| Compound | Symmetry | Case | Method | Remark | Result | experimental value |
|---|---|---|---|---|---|---|
| NiPbO3 | R3c | - | DFT-r2SCAN | doubtful: the cells may be in different spin or electronic states, so their differences needn't come from the stated change | DOS near E_F (about ±0.2 eV) 0.452 states/eV per atom | - |
| NbO | Pm-3m | - | DFT-HSE06 | - | DOS near E_F (about ±0.2 eV) 0.254 states/eV per atom | - |
| Ti3Ge | No. 63 | - | mBEEF | - | DOS near E_F (about ±0.2 eV) 0.809 states/eV per atom | - |
| Mo4Si2CN | No. 164 | - | HISS | - | DOS near E_F (about ±0.2 eV) 0.586 states/eV per atom | - |
| rock-salt ScSe | Fm-3m | +1% biaxial strain in the (001) plane | DFT-PBEsol | - | DOS near E_F (about ±0.2 eV) 0.609 states/eV per atom; average Fermi velocity 6.530 10⁵ m/s; E(ε) − E(0) 2.967 meV/atom; mean in-plane stress σ_∥ (positive = tensile) 2.319 GPa | - |
| NiAs-type ScTe | - | +2% biaxial strain in the (11-20) plane, other dimensions held | TPSS | - | DOS near E_F (about ±0.2 eV) 0.863 states/eV per atom; average Fermi velocity 2.831 10⁵ m/s | - |
| GeSe2 | I4/mcm | - | DFT (LDA) | - | DOS near E_F (about ±0.2 eV) 0.134 states/eV per atom | - |
| GaBAsSb | Pmm2 | - | DFT-PBEsol | - | DOS near E_F (about ±0.2 eV) 0.061 states/eV per atom; Voigt–Reuss–Hill shear modulus 51.15 GPa; E_VRH 126.8 GPa; isotropic Poisson ratio (VRH) 0.239; Vickers hardness H_V from an empirical formula 7.724 GPa; polycrystalline longitudinal sound velocity 5.120 km/s | - |
| B19 MoPt | - | +3.6% shear strain between [010] and [001] | HISS | - | DOS near E_F (about ±0.2 eV) 0.333 states/eV per atom; average Fermi velocity 6.849 10⁵ m/s; E(ε) − E(0) 9.090 meV/atom; shear component of the stress tensor 5.445 GPa | - |
| CuO | No. 131 | +1.2% uniaxial strain along [001] | DFT-r2SCAN | - | DOS near E_F (about ±0.2 eV) 0.549 states/eV per atom; average Fermi velocity 3.020 10⁵ m/s; direction-averaged Drude plasma frequency 3.652 eV; ħω_p,ab 3.028 eV; c-axis Drude plasma frequency 4.657 eV; orientationally averaged ρλ figure of merit 12.07 10⁻¹⁶ Ω m² | - |
| HfTiAl2 | No. 123 | +1.5% shear strain between [001] and [110] | WC+SOC | - | DOS near E_F (about ±0.2 eV) 0.838 states/eV per atom; average Fermi velocity 3.935 10⁵ m/s | - |
| BaLaTe2 | P4/mmm | - | optB86b-vdW | - | DOS near E_F (about ±0.2 eV) 0.520 states/eV per atom; average Fermi velocity 5.203 10⁵ m/s | - |
| Cu3Ti | No. 225 | - | revTPSS | - | DOS near E_F (about ±0.2 eV) 0.735 states/eV per atom; average Fermi velocity 3.344 10⁵ m/s | - |
| PdNiO2 | No. 166 | -1% biaxial strain in the (0001) plane | DFT-r2SCAN | - | DOS near E_F (about ±0.2 eV) 0.568 states/eV per atom; average Fermi velocity 3.148 10⁵ m/s; E(ε) − E(0) 2.252 meV/atom; mean in-plane stress σ_∥ (positive = tensile) -3.527 GPa | - |
| Sc2TeSe | No. 166 | - | PBEsol+SOC | - | DOS near E_F (about ±0.2 eV) 0.582 states/eV per atom; average Fermi velocity 3.187 10⁵ m/s | - |
| LaTi2Ge4 | I4/mmm | - | DFT-PBEsol | - | DOS near E_F (about ±0.2 eV) 0.465 states/eV per atom; Voigt–Reuss–Hill shear modulus 53.70 GPa; E_VRH 137.5 GPa; elastic stiffness coefficient c11 172.6 GPa; elastic stiffness coefficient c12 103.0 GPa; elastic stiffness coefficient c13 48.46 GPa | - |
| Ta2CN | No. 156 | -2% biaxial strain in the (0001) plane | DFT-PBEsol | - | DOS near E_F (about ±0.2 eV) 0.565 states/eV per atom; average Fermi velocity 3.712 10⁵ m/s; E(ε) − E(0) 8.923 meV/atom; mean in-plane stress σ_∥ (positive = tensile) -5.777 GPa | - |
| LaTi2InC | No. 123 | - | DFT-r2SCAN | doubtful: the cells may be in different spin or electronic states, so their differences needn't come from the stated change | DOS near E_F (about ±0.2 eV) 0.680 states/eV per atom | - |
| Hf4CuGa | No. 97 | - | DFT-r2SCAN | - | DOS near E_F (about ±0.2 eV) 0.928 states/eV per atom | - |
| Y3Pt2CuAl3 | No. 189 | - | DFT (LDA) | - | DOS near E_F (about ±0.2 eV) 0.623 states/eV per atom | - |
| W2GaP | No. 99 | on the lattice of W2SiP | DFT-r2SCAN | - | DOS near E_F (about ±0.2 eV) 0.264 states/eV per atom; average Fermi velocity 4.034 10⁵ m/s | - |
| Ta3Tl | No. 123 | at 1.5 GPa | DFT (LDA) | - | DOS near E_F (about ±0.2 eV) 0.540 states/eV per atom; average Fermi velocity 3.642 10⁵ m/s | - |
| Cu3Au-type ScIr3 | - | - | r2SCAN+rVV10 | - | DOS near E_F (about ±0.2 eV) 0.988 states/eV per atom; average Fermi velocity 4.094 10⁵ m/s | - |
| LaCuAl2Ga | No. 107 | -1.5% biaxial strain in the (001) plane | DFT-PBEsol | - | DOS near E_F (about ±0.2 eV) 0.276 states/eV per atom; E(ε) − E(0) 3.527 meV/atom; mean in-plane stress σ_∥ (positive = tensile) -1.985 GPa | - |
| Ta2WMoP4 | Amm2 | - | DFT-r2SCAN | - | DOS near E_F (about ±0.2 eV) 0.357 states/eV per atom | - |
| AlBAsSb | No. 25 | - | BEEF-vdW | - | DOS near E_F (about ±0.2 eV) 0.056 states/eV per atom | - |
| SrCu2Ga | No. 12 | - | DFT-PBEsol | - | DOS near E_F (about ±0.2 eV) 0.477 states/eV per atom; average Fermi velocity 6.248 10⁵ m/s | - |
| W4MoC5 | No. 38 | - | DFT (LDA) | - | DOS near E_F (about ±0.2 eV) 0.163 states/eV per atom | - |
| L10 FePt | P4/mmm | +1% uniaxial strain along [100] | r2SCAN-L | - | DOS near E_F (about ±0.2 eV) 0.665 states/eV per atom; average Fermi velocity 4.995 10⁵ m/s; spin polarization near E_F -47.55 %; maximum spin magnetic moment on a single atom 3.038 μ_B; E(ε) − E(0) 0.427 meV/atom; σ (uniaxial, tension positive) 2.744 GPa | FePt (P4/mmm): ordered moment 2.8 μB (for Fe, by neutron diffraction, on a bulk sample) |
| Ga4N3Sb | No. 6 | - | GAM | - | DOS near E_F (about ±0.2 eV) 0.200 states/eV per atom | - |
| BaPd2Al | Pmmn | - | DFT-r2SCAN | doubtful | DOS near E_F (about ±0.2 eV) 0.377 states/eV per atom | - |
| La5Ag | No. 123 | +2% biaxial strain in the (110) plane | DFT-r2SCAN | - | DOS near E_F (about ±0.2 eV) 1.471 states/eV per atom; E(ε) − E(0) 2.960 meV/atom; mean in-plane stress σ_∥ (positive = tensile) 0.617 GPa | - |